{"formula": "MoCo2Al3", "sg": "P4/mmm", "xc": "MS-PBEl", "electronic density of states near the Fermi level (within about 0.2 eV) [states/eV per atom]": 0.678}
{"formula": "BaAg2SiS3Se", "sg": "P1", "xc": "PBEsol", "lowest zone-center optical phonon frequency (negative if imaginary) [cm⁻¹]": 39.72}
{"formula": "scheelite-type ScVO4", "sg": "I41/a", "xc": "r2SCAN", "remark": "without LO-TO splitting", "ω_max(Γ) [cm⁻¹]": 837, "measured": "highest zone-centre phonon 826.1 cm⁻¹ (powder, Raman)"}
{"formula": "Pb5SnS4Se2", "sg": "#164", "case": "+1.2% biaxial strain in the (11-20) plane", "xc": "SevenNet-l3i5 (machine-learned potential)", "E_strained − E_unstrained [meV atom⁻¹]": 2.022, "direction-averaged in-plane stress σ_ip (positive for tension) [GPa]": 0.962}
{"formula": "ordered Ga0.8Al0.2P0.2Sb0.8", "sg": "#160", "xc": "PET-MAD-S 1.6 (machine-learned potential)", "lowest zone-center optical phonon frequency (negative if imaginary) [cm⁻¹]": 37.40}
{"formula": "Li2AcBSe4", "sg": "#121", "xc": "r2SCAN", "⟨ε_∞⟩": 5.956, "n_∞ (orientational average)": 2.441}
{"formula": "ZrNbAl4 intermetallic", "sg": "#216", "case": "+1% biaxial strain in the (001) plane, other dimensions held", "xc": "r²SCAN+rVV10", "electronic density of states near the Fermi level (within about 0.2 eV) [states/eV per atom]": 0.369, "E_strained − E_unstrained [meV atom⁻¹]": 3.486, "direction-averaged in-plane stress σ_ip (positive for tension) [GPa]": 3.298}
{"formula": "TaPtCu4 intermetallic", "sg": "#216", "xc": "PET-OMat-S (machine-learned potential)", "formation energy from the elements [eV atom⁻¹]": -0.17}
{"formula": "WIr7 intermetallic", "sg": "#225", "xc": "PBEsol", "incompressibility [GPa]": 384}
{"formula": "potassium mercury selenide K2HgSe2", "sg": "#139", "xc": "G0W0+BSE", "lowest direct exciton binding energy [eV]": 0.784, "589 nm refractive index with excitonic contributions included": 2.066}
{"formula": "Ga3SnCN3", "sg": "#6", "xc": "mBEEF", "orientationally averaged effective hole mass (harmonic average) [m0]": 0.358}
{"formula": "Co2AuSi2", "sg": "P4/mbm", "xc": "MACE-MPA-0 (machine-learned potential)", "atomic volume [Å^3/atom]": 12.4}
{"formula": "K2SiGeH6", "sg": "Pm", "xc": "HSE06", "calculated direct band gap [eV]": 3.179}
{"formula": "manganese iron silicide MnFe2Si3", "sg": "#65", "case": "on the lattice of MnFe2Ge3", "xc": "PBEsol+DMFT", "calculated VBM–CBM gap [eV]": 0.00}
{"formula": "ZrPtPdZn", "sg": "Imm2", "case": "on the lattice of ZrPtNiZn", "xc": "HSEsol", "electronic density of states near the Fermi level (within about 0.2 eV) [states/eV per atom]": 0.451, "mean Fermi speed [10⁵ m/s]": 6.114}
{"formula": "scandium orthoniobate", "sg": "#30", "xc": "HSE06", "calculated VBM–CBM gap [eV]": 5.02, "measured": "ScNbO4 (monoclinic wolframite-type, P2/c): band gap 4.8 eV (powder, UV-vis diffuse reflectance)"}
{"formula": "ordered Cd0.5Zn0.5PbSb2", "sg": "#82", "xc": "r2SCAN", "lowest zone-center optical phonon frequency (negative if imaginary) [cm⁻¹]": 33.31}
{"formula": "Ta2Nb7", "sg": "C2/m", "case": "+2% biaxial strain in the (100) plane", "xc": "r2SCAN", "maximum distance from Nb to its first-shell neighbors [Å]": 3.354, "strain perpendicular to the (100) plane [%]": -3.193}
{"formula": "Zr2Pt2Se7Te", "sg": "P3m1", "case": "+1.5% uniaxial strain along [1-100], other dimensions held", "xc": "rVV10", "remark": "without LO-TO splitting", "ω_max(Γ) [cm⁻¹]": 237}
{"formula": "zinc indium aluminum sulfide ZnInAlS4", "sg": "#82", "case": "+3% biaxial strain in the (100) plane", "xc": "PBEsol", "remark": "without LO-TO splitting", "ω_max(Γ) [cm⁻¹]": 428}
{"formula": "mercuric telluride", "sg": "#216", "xc": "BEEF-vdW", "remark": "without LO-TO splitting", "ω_max(Γ) [cm⁻¹]": 91, "measured": "HgTe (zinc blende, F-43m): highest zone-centre phonon 116 cm⁻¹ (film, 1.5 K, resonant Raman scattering)"}
{"formula": "TiPtAuAg", "sg": "I-4m2", "xc": "EAM (force field)", "atomic volume [Å^3/atom]": 16.5}
{"formula": "Li2RaSiSe4", "sg": "#121", "xc": "PET-MAD-S 1.6 (machine-learned potential)", "lowest zone-center optical phonon frequency (negative if imaginary) [cm⁻¹]": 51.49}
{"formula": "AgLaF4", "sg": "P4/mmm", "xc": "PBEsol", "VRH shear modulus G [GPa]": 21.72, "VRH Young's modulus [GPa]": 59.44, "elastic stiffness c11 [GPa]": 141.0, "elastic stiffness c12 [GPa]": 65.04, "elastic stiffness c13 [GPa]": 47.70}